DFT results

trigonal PtPbBiO6 (P312) / MACE-MPA-0 (machine-learned potential) / formation enthalpy: -0.96 eV atom⁻¹
Sn5SSe3Te (R3m) / vdW-DF-C09 (remark: doubtful: it includes the strain energy of another functional's geometry) / formation enthalpy: -0.51 eV atom⁻¹
BaAgGa (P4/nmm) / HSE06 / incompressibility: 19 GPa
orthorhombic CoAl2 (Cmcm) / GGA-PBEsol / mean atomic volume: 12.6 A^3/atom
YCuP2 (I-4m2) / GGA-PBEsol / second-order elastic constant C13: 65.91 GPa / second-order elastic constant C33: 171.3 GPa / second-order elastic constant C44: 80.71 GPa / unscreened plasma energy averaged over polarisation directions: 3.491 eV / in-plane Drude plasma frequency: 3.641 eV / c-axis Drude plasma frequency: 3.171 eV
Cu3Au-type Mn3Ge, -2.4% [001] uniaxial strain / CHGNet 0.3.0 (machine-learned potential) (remark: without LO-TO splitting) / highest optical phonon frequency at Γ: 162 1/cm
orthorhombic GaAl2Sb3 (C222) / r²SCAN / calculated lowest direct bandgap: 1.069 eV
tetragonal Ir5Co (P4/mmm) / r²SCAN / mean atomic volume: 13.7 A^3/atom
tetragonal LiCdPS4 (I-4) / r²SCAN (remark: without LO-TO splitting) / highest optical phonon frequency at Γ: 549 1/cm
monoclinic BaSrAg4S4 (C2/m) / GGA-PBEsol / vL (polycrystal): 4.002 km/s / transverse wave speed cT in a polycrystalline solid: 1.979 km/s / Debye temperature ΘD from the average sound velocity: 235.7 K
cubic Ru4Cu3NiP4 (P-43m) / r²SCAN / ρ_calc: 8.142 g/cc / average distance from each atom to its closest neighbor: 2.330 Å / a-axis length: 5.413 Å / mean bond length between the Cu site and its 4 nearest neighbours: 2.358 Å
PbHg2ZnS4 (R3m) / PET-OMat-S (machine-learned potential) / mean atomic volume: 27.1 A^3/atom
rhombohedral In2Al5Sb7 (R3m) / GGA-PBEsol / incompressibility: 50 GPa
monoclinic W2ReS5Te (Cm) / LAK (remark: doubtful: it includes the strain energy of another functional's geometry) / formation enthalpy: -0.55 eV atom⁻¹
trigonal NaLiSrSe2 (P3m1) / PET-MAD-S 1.6 (machine-learned potential) / mean atomic volume: 25.7 A^3/atom
Ru2TiCN2 (I4/mmm) / GGA-PBEsol / calculated band gap: 0.00 eV
tetragonal Zr3PdZn2 (P4/mmm) / GGA-PBEsol / mean atomic volume: 17.9 A^3/atom
orthorhombic WNbSiN (Pmm2) / r²SCAN / electron-phonon resistivity at 300 K: 28.8 μΩ cm
rhombohedral BaB2PbO6 (R-3) / WC / calculated band gap: 2.08 eV
NbMoN (P4/nmm) / PBEsol+DMFT / largest local d moment surviving at long times in the paramagnet: 0.063 μ_B / maximum equal-time d-shell moment: 1.724 μ_B / m*/m_band: 1.099
tetragonal manganese telluride (P42/mnm) / LDA (remark: not the ground state) / calculated band gap: 0.00 eV; vs lab value: MnTe (P63/mmc): band gap 1.27 eV
TaCo2Al (Fm-3m), -1.5% uniaxial strain along [110] / SevenNet-0 (machine-learned potential) / mean atomic volume: 13.2 A^3/atom
Au2Br3Cl (Pm), at 2 GPa / r2SCAN+D3(BJ) / density of states within about 0.2 eV of the Fermi energy: 0.736 states/eV per atom
cubic diplatinum silicide (Fm-3m) / GGA-PBEsol / mean atomic volume: 15.2 A^3/atom; vs lab value: Pt2Si (I4/mmm): volume 15.49 Å³/atom (diffraction)